Computed values

Calculations on ScFeSb (scandium iron antimonide) (P63mc, #186) (ferromagnetic configuration) with SOGGA yield a magnetization M of 0.46 μB/atom.

Calculations on PbCd2SeTe2 (P3m1) with DFT-LDA (remark: doubtful: the result may owe much to the strain of another method's geometry) yield a calculated minimum vertical band gap of 0.204 eV.

With mTASK, we obtain for SnHg2Zn2S5 (tin mercury zinc sulfide) (C2221, #20) a calculated bandgap energy of 0.72 eV.

Calculations on Nb2V2CN (P3m1, #156) with WC yield a N(E) within ~0.2 eV of EF of 0.476 states/eV per atom.

Calculations on SrBiO3 (P21/c) with GGA-PBEsol yield an average electron effective mass of 0.38 m₀.

Calculations on AuIn4P2 (C2/m) with SevenNet-0 (machine-learned potential) yield a bulk modulus B0 of 50 GPa.

Calculations on Mo2NbS3Te2Se (Cm, #8) with r2SCAN+D3(BJ) yield a mean bond length between the Mo site and its 6 nearest neighbours of 2.511 angstrom.

With BEEF-vdW, we obtain for AlCo3WTi2Ge2 (Pm, #6) a magnetization M of 0.07 μB/atom.

Calculations on K2Ge2Se5 (P21/c, #14) with GGA-PBEsol yield a heat of formation of -0.66 eV/atom.

With DFT-LDA, we obtain for VW3O8 (vanadium tungsten oxide) (Pmmm, #47) (remark: doubtful: it includes the strain energy of another functional's geometry) an energy relative to the ordered Immm structure of 23.71 meV/atom.

Calculations on the Fe-Co-Cu compound Fe3Co3Cu4 (P3m1, #156) with EAM (force field) yield an elastic tensor component C44 of 34.28 GPa, a νH of 0.363, an aggregate compressional wave velocity VP of 4.850 km/s, a transverse sound velocity vt of the polycrystalline aggregate of 2.248 km/s and an elastic Debye temperature θD of 332.5 K.

Calculations on Ti5C4N (Immm, #71) (biaxially strained by +2.25% in the (010) plane, cell otherwise fixed) with OFR2 yield a N(E) within ~0.2 eV of EF of 0.204 states/eV per atom.

With GGA-PBEsol, we obtain for Ti2SiGeO8 (I-4m2, #119) (with the lattice vectors of Hf2SiGeO8) an elastic tensor component C33 of 362.2 GPa, an elastic tensor component C44 of 38.92 GPa, a νH of 0.305, an aggregate compressional wave velocity VP of 7.074 km/s, a transverse sound velocity vt of the polycrystalline aggregate of 3.747 km/s and an elastic Debye temperature θD of 558.9 K.

Calculations on Al2InP2Sb (Cm, #8) with r2SCAN meta-GGA yield a calculated bandgap energy of 1.39 eV.

Calculations on beta-quartz germania with r2SCAN meta-GGA (remark: doubtful) yield a directionally averaged hole effective mass (harmonic mean) of 3.505 m₀.

With PET-MAD-S 1.6 (machine-learned potential), we obtain for the Pt-Pb-Ga compound Pt2PbGa2 (P63/mmc, #194) a lowest zone-center optical phonon frequency (negative if imaginary) of 44.21 cm⁻¹.

Calculations on Mg4Co8Al3Si (magnesium cobalt aluminum silicide) (Pm-3m, #221) with SevenNet-l3i5 (machine-learned potential) yield a lowest zone-center optical phonon frequency (negative if imaginary) of 144.1 cm⁻¹.

With r2SCAN meta-GGA, we obtain for K3SiF7 (P4/mbm) an average electron effective mass of 0.54 m₀.

With GGA-PBEsol, we obtain for L12 Fe3Ge a magnetization M of 1.56 μB/atom. In experiments on it, the saturation moment per atom is 1.65 μB (cubic L1_2 (ε1), 0 K).

With r2SCAN meta-GGA, we obtain for Ge2N2O (Cmc21, #36) (+2.25% shear, axes [100] and [010]) a directionally averaged hole effective mass (harmonic mean) of 1.405 m₀, a ΔE vs. the undeformed cell of 0.952 meV/atom and a shear stress of 1.029 GPa.

Calculations on TiVN2 (titanium vanadium nitride) (R-3m, #166) (uniaxially strained by -2.4% along [11-20]) with WC yield a N(E) within ~0.2 eV of EF of 0.535 states/eV per atom and an average electron speed at the Fermi level of 4.840 10⁵ m/s.

Calculations on Mg3WN4 (magnesium tungsten nitride) (C2/m, #12) (biaxially strained by +0.5% in the (001) plane) with GGA-PBEsol yield a cell volume per atom of 12.1 Å³/atom.

With r2SCAN meta-GGA, we obtain for the Mo-Pt compound MoPt2 (Immm, #71) (at 12 GPa) a lattice parameter a of 2.721 angstrom, a lattice parameter b of 3.912 angstrom, a lattice parameter c of 8.202 angstrom, a ρ_calc of 18.49 g/cm^3, a mean NN distance of 2.697 angstrom and a minimum first-shell coordination distance d_min of Mo of 2.721 angstrom. In experiments on MoPt2 (Immm), a = 2.765, b = 3.938, c = 8.296 Å (diffraction, on the paper's own axes).

Calculations on cadmium aluminate (Imma, #74) with DFT-LDA (remark: doubtful: it includes the strain energy of another functional's geometry) yield a heat of formation of -2.52 eV/atom. Experiment gives CdAl2O4 (phase not stated) a formation enthalpy of -458.8 kcal/mol (298 K).